Formula, Symmetry, Case, Functional, Remark, Calculated bandgap [eV], lab value
FeTaScGe2, C2/m, with the lattice vectors of ScZrFeGe2, hybrid DFT (HSE06), -, 0.0, -
Zn4SiGe3O12, Cm, +3% biaxial strain in the (010) plane, r²SCANh, -, 4.3, -
Mg2AgAlTe4, I-42m, -1% biaxial strain in the (100) plane, DSH, -, 3.0, -
C4H10F4GeS2, P2_1/c, -, MS0, -, 5.1, -
CuAg3, Pmmn, -, HISS, -, 0.0, -
Ru3Cr, Pmm2, -, DFT-PBEsol, -, 0.0, -
Fe4Hf5Ge, P4/mmm, -, hybrid DFT (HSE06), -, 0.0, -
PbSn3Cu2, Pn-3m, -, HISS, -, 0.0, -
Ni2Co2RuSi10, R3m, -, DFT (r2SCAN), -, 0.0, -
Zn2LaSrSi2, P-3m1, "(0001) biaxial strain, ε = +0.75%", DFT (LDA), -, 0.0, -
Ba4SbTe2I, Cmme, -, HSE03, -, 0.8, -
half-Heusler TiPtGe, F-43m, -, B3PW91, -, 2.0, -
Ba4SSe3, Cmmm, -, M06-SX, -, 3.0, -
Bi3SbO2S4, Cm, at 3 GPa, sX-LDA, -, 1.4, -
Sn3Mg3Se2Te4, C2/m, -, DFT (r2SCAN), doubtful: so small a gap may close between the k-points, 0.1, -
Sc3Ga2N5, I4/mmm, with the lattice vectors of Ga2Al3N5, WC, -, 0.0, -
CuAg2S2, P2_1/c, -, WC, -, 0.0, -
PbTi2NaO6, C2/c, -, DFT (r2SCAN), -, 0.0, -
BaZnHgGa2, Imm2, -, HSE12s, -, 0.0, -
vacancy-ordered double perovskite Cs2PtCl6, Fm-3m, +1.6% uniaxial strain along [110], DSH, -, 5.1, unstrained Cs2PtCl6 (Fm-3m): optical gap = 2.16 eV (powder)
VBa2O3, C2/m, -, HISS, -, 2.7, -
In2O3, P6_3mc, under 12 GPa pressure, DFT-PBEsol, -, 0.0, "In2O3 (Ia-3) at ambient pressure: band gap = 2.7 eV (300 K, indirect)"
SnC, P6_3mc, -, HSE06@PBE, -, 1.7, -
AlFe3Y2, R-3m, -, DFT (r2SCAN), -, 0.0, -
IrPtNiGa, P4/nmm, -, DFT (LDA), -, 0.0, -
Ba4YSbSe8, Cmmm, -, SCAN, -, 0.0, -
CdPb3Se4, P4/mmm, "(100) biaxial strain, ε = +1%", hybrid DFT (HSE06), -, 0.5, -
MnCaAsH, P4/nmm, under 10 GPa pressure, v2-sregTM, -, 0.0, -
Cd4S2SeTe, P3m1, -, HSE06+D3(BJ), -, 0.8, -
Al3CoY3Si2, P-62m, -, r²SCAN+rVV10, -, 0.0, -
C16H10HgN4O2, P-1, under 3 GPa pressure, HSE06+D3(BJ), -, 2.3, -
In2Sr, P6/mmm, -, DFT-PBEsol, -, 0.0, -